r²SCAN+D3(BJ) gives HfSnS3Se (Pm) a mean atomic volume of 23.8 Å³/atom.
r²SCAN+D3(BJ) gives ScBr2Cl (P1) a mean atomic volume of 28.9 Å³/atom.
GGA-PBEsol predicts that BaSr2Au3O6 (C2/m) has a mean atomic volume of 20.4 Å³/atom.
GGA-PBEsol gives In3Al3P2Sb4 (P3m1) (at 3 GPa) a mean atomic volume of 27.3 Å³/atom.
vdW-DF-cx gives hexagonal MnCoGe (P63/mmc) a mean atomic volume of 11.8 Å³/atom.
rev-vdW-DF2 predicts that AgPbTeF (P4/nmm) (at 1.5 GPa) has a mean atomic volume of 22.7 Å³/atom.
HISS gives Mn3Co4Ge (I4/mmm) (remark: doubtful) a mean atomic volume of 14.5 Å³/atom.
MACE-MPA-0 (machine-learned potential) gives Ag2ZrTeO6 (R3) a mean atomic volume of 14.7 Å³/atom.
Stillinger-Weber (force field) predicts that ordered ZnS0.25Se0.25Te0.5 (P-42m) has a mean atomic volume of 24.9 Å³/atom.
GGA-PBEsol predicts that Hf2N2Se (Immm) has a mean atomic volume of 17.1 Å³/atom.
r²SCAN+SOC predicts that ScMo2Si2 (P4/mbm) has a mean atomic volume of 15.2 Å³/atom.
PET-OMat-S (machine-learned potential) gives NiCuAl (Imm2) a mean atomic volume of 12.1 Å³/atom.
r²SCAN gives ordered Cd0.5Hg0.5Te (R3m) a mean atomic volume of 35.4 Å³/atom.
Experimentally, SnCu (P63/mmc) has a volume of 19.33 Å³/atom (diffraction). rMS-RPBEl gives NiAs-type SnCu a mean atomic volume of 18.6 Å³/atom.
Measurements on SrBi2O6 (P-31m) find a volume of 15.77 Å³/atom (diffraction). MACE-MPA-0 (machine-learned potential) predicts that SrBi2O6 (P-31m) has a mean atomic volume of 16.8 Å³/atom.
GGA-PBEsol gives Ca4AsS2Cl (I4/mmm) a mean atomic volume of 23.6 Å³/atom.
r²SCAN predicts that W2RuPt (P4/mmm) has a mean atomic volume of 14.9 Å³/atom.
r²SCAN+SOC predicts that Hf5TiS6 (P-62m) ((0001) plane strained biaxially by +1%) has a mean atomic volume of 17.0 Å³/atom.
GGA-PBEsol gives ordered In0.25Al0.75 (Cmmm) a mean atomic volume of 18.7 Å³/atom.
PET-OMat-S (machine-learned potential) gives ordered In0.75Al0.25Sb (P-4m2) a mean atomic volume of 34.8 Å³/atom.
r²SCAN+rVV10 predicts that Sr4GeS5 (I4) (at 1 GPa) has a mean atomic volume of 25.7 Å³/atom.
In experiments on CaH2 (Pnma), the volume is 12.23 Å³/atom (293 K, diffraction). LDA gives CaH2 (Fm-3m) a mean atomic volume of 12.4 Å³/atom.
GGA-PBEsol predicts that Cd2SnSiP4 (I-4) (-2.4% biaxial strain in the (110) plane) has a mean atomic volume of 22.3 Å³/atom.
PBEsol+U predicts that ordered Cd0.75Zn0.25S0.25Te0.75 (Amm2) has a mean atomic volume of 29.9 Å³/atom.